Compound	Symmetry	Case	expt.	Method	Remark	Result
CuZn2GaS4	I-4, no. 82	-	CuZn2GaS4 (I-42m): volume = 19.03 Å³/atom (299 K, diffraction)	r2SCAN+rVV10	-	volume 18.8 Å^3/atom
Ba4InO	Cmcm	-	-	vdW-DF3-opt2	-	volume 36.1 Å^3/atom
perovskite calcium manganite	Pnma, no. 62	-	-	r2SCAN+U	-	volume 10.3 Å^3/atom
Al2Ge3O9	Cm, no. 8	-	-	HSE	-	total magnetic moment per atom 0.00 μ_B/atom
V11SiO24	P-1, no. 2	-	-	r2SCAN+U	-	incompressibility 229 GPa
ScGeS3	P-31m, no. 162	-	-	r2SCAN+rVV10	-	volume 22.0 Å^3/atom
ScMgAu2	Fm-3m, no. 225	-	-	GGA-PBEsol	-	electrical resistivity of a square nanowire 8 nm wide at 300 K (with SOC) 24.4 micro-ohm cm
ThSb2O7	Imma, no. 74	wavelength: 248, thickness: 2000, diameter: 80, bias: 5, gap: HSE06, bands: semilocal, electron mobility: 65, hole mobility: 2.8	-	a device simulation on DFT inputs	with an input set by hand	photodiode electron mobility μn 65.0 cm²/(V s); μp in the photodiode 2.8 cm²/(V s)
Be4TeSe3	I-42m	-	-	r2SCAN+rVV10	-	enthalpy of formation -0.80 eV/atom
AgAl(AsO4)F(110) surface	Pnna, no. 52	-	-	r2SCAN+rVV10	may be polar	γ_surf 0.97 J m⁻²
calcium antimonide	Pnma, no. 62	temperature: 300	-	derived from AMSET without the carriers' screening of phonons (r2SCAN's bands fitted to HSE06's, with spin-orbit coupling), and from the phonons' Boltzmann equation (r2SCAN)	-	ZT_max (p-type, T = 900 K, κph scaled from 300 K) 0.34
MgFe2PdO6	R3, no. 146	-	-	r2SCAN+U	-	incompressibility 196 GPa